Computed values

With rev-vdW-DF2, we obtain for PNH2I2 [Cm, monoclinic] an average volume per atom of 24.6 Å^3/atom.

With DFT (PBE), we obtain for BaB2Se6 [Cmce, orthorhombic] an average volume per atom of 26.4 Å^3/atom. As measured, it has a volume of 24.85 Å³/atom (diffraction).

With r2SCANh, we obtain for olivine-type Ca2SiSe4 an average volume per atom of 28.4 Å^3/atom.

Calculations on MnTi2O4F3 [Pmmm] with r2SCAN+rVV10 yield an average volume per atom of 11.9 Å^3/atom.

With r2SCAN+D4, we obtain for (POBr3)(Br2) [P21/m, monoclinic] an average volume per atom of 34.1 Å^3/atom.

With r2SCAN meta-GGA, we obtain for PbFCl-type EuIF an average volume per atom of 27.2 Å^3/atom.

Calculations on Ba2PtI2 [Pnma] with r2SCAN+rVV10 yield an average volume per atom of 37.9 Å^3/atom.

Calculations on Cs2GeF6 [Fm-3m, cubic] with r2SCAN meta-GGA yield an average volume per atom of 20.2 Å^3/atom. Experiment gives it a volume of 20.18 Å³/atom (diffraction).

Calculations on CsRbSr2Br6 [R32, rhombohedral] with r2SCAN meta-GGA yield an average volume per atom of 40.7 Å^3/atom.

Calculations on MgInF3 [Pm-3m, cubic] with r2SCAN+rVV10 yield an average volume per atom of 13.3 Å^3/atom.

With r2SCAN meta-GGA, we obtain for Au2HfAl [Fm-3m] an average volume per atom of 17.8 Å^3/atom.

With DFT (PBE), we obtain for ScVBi [I4/mmm, tetragonal] an average volume per atom of 21.0 Å^3/atom.